Computed values

CrFeSb4(110) surface (space group P2/m, No. 10), 11.1 Å slab / DFT-r2SCAN / work function 4.64 eV
RhCu5 (space group R32, No. 155), V(Rh)^×, 24 atoms per supercell / DFT-PBEsol / density of states within about 0.4 eV of the Fermi level 0.480 states/eV per atom
LiSr2RuO6 (space group I4/m), (100) surface, 5.4 Å film / DFT (LDA) / ionization potential 5.86 eV
fergusonite LuNbO4 (space group C2/c), (010) surface, 16.2 Å film / DFT-HSE06 / ionization potential 8.24 eV
W3SnS7Se (space group P3m1, No. 156), V(S)^× (site 3 of 7), 36 atoms per supercell, pure elements as reference / r2SCAN+rVV10 (remark: doubtful: the cells may differ in a second way, such as a distortion that only some of them made, so their differences needn't come from the stated change) / formation energy -0.97 eV
FrKCl2 (space group R-3m), (11-20) surface, 11.7 Å film / HLE16 / ionization potential 6.71 eV
Mg4CuGa (space group I422, No. 97), In(Mg), 1/16 substitution / TM (remark: doubtful: it includes the strain energy of another functional's geometry) / substitution energy -0.15 eV
Mg2Hg2ZnS5 (space group Cm, No. 8), As(S) (next to 2 Hg, 1 Mg and 1 Zn), 1/15 substitution / vdW-DF3-opt1 (remark: doubtful: it includes the strain energy of another functional's geometry) / substitution energy 2.28 eV
RhHg2 (space group P4/mmm, No. 123) / WC / density of states within about 0.4 eV of the Fermi level 0.403 states/eV per atom
Rh2CuAl8 (space group C2/m, No. 12), V(Rh)^×, 33 atoms per supercell, pure elements as reference / vdW-DF2 (remark: doubtful: it includes the strain energy of another functional's geometry) / formation energy 3.17 eV
spinel CdRh2O4, Rh(Cd)^×, 28 atoms per supercell / PBEsol+DMFT / largest lasting moment of a d shell in the paramagnet 2.642 μB / largest instantaneous moment of a d shell 2.717 μB
Nb5W2Mo5 (space group C2/m, No. 12), V(Mo)^× (next to 2 Mo and 6 Nb), 36 atoms per supercell / DFT-HSE06 / density of states within about 0.4 eV of the Fermi level 0.551 states/eV per atom
Fe2Pd8Sb(100) surface (space group C2/m, No. 12), 13.3 Å slab / DFT-PBEsol / density of states within about 0.2 eV of the Fermi level 0.668 states/eV per atom / spin polarisation near the Fermi level -44.45 % / largest spin moment on one atom 3.361 μB
Sr2SiGeS6 (space group Fm-3m, No. 225) / DFT-HSE06 (remark: doubtful: the cell and its end members may not have kept one structure) / energy of mixing from SrSiS3 and SrGeS3 in the Pm-3m structure -9.295 meV/atom
K3Sb2 (space group C2/c), (110) surface, 6.4 Å film / DFT-PBEsol / ionization potential 1.67 eV
La2CuAl3 (space group P63/mmc), neutral Al interstitial, 36-atom cell, from the pure elements / DFT-HSE06 (remark: doubtful: it includes the strain energy of another functional's geometry) / formation energy 1.60 eV
roquesite (copper indium disulfide) / PET-OMat-S+D3(BJ) (machine-learned potential) / formation energy -0.55 eV per atom [lab value: formation enthalpy -221.7 kJ/mol]
TaW3Mo4(010) surface (space group Immm, No. 71), 6.7 Å slab / HISS / density of states within about 0.2 eV of the Fermi level 0.645 states/eV per atom
SrNi2TeO6 (space group R3), neutral Cu interstitial, 40-atom cell / r2SCAN0 (remark: doubtful) / calculated widest gap near the Fermi level 2.227 eV
La2AgSn2, (100) film, about 8 Å thick (on the ordered crystal's own axes), with Y for the outermost La / DFT-PBEsol / density of states within about 0.2 eV of the Fermi level 0.701 states/eV per atom
ScHf2B6 (space group P-31m, No. 162), W(Hf), 1/12 substitution / OFR2 / density of states within about 0.4 eV of the Fermi level 0.135 states/eV per atom
GaAl4B3N8 (space group Cm, No. 8) / HISS / calculated widest gap near the Fermi level 6.303 eV / calculated gap between filled and empty levels 6.303 eV
Y6ZnTe3S2 (space group C2/m, No. 12) / HISS / density of states within about 0.4 eV of the Fermi level 0.310 states/eV per atom
CaCuAl, thin (100)-oriented layer, film thickness ~14 Å, plane indexed on the ordered lattice / DFT (LDA) / work function 3.59 eV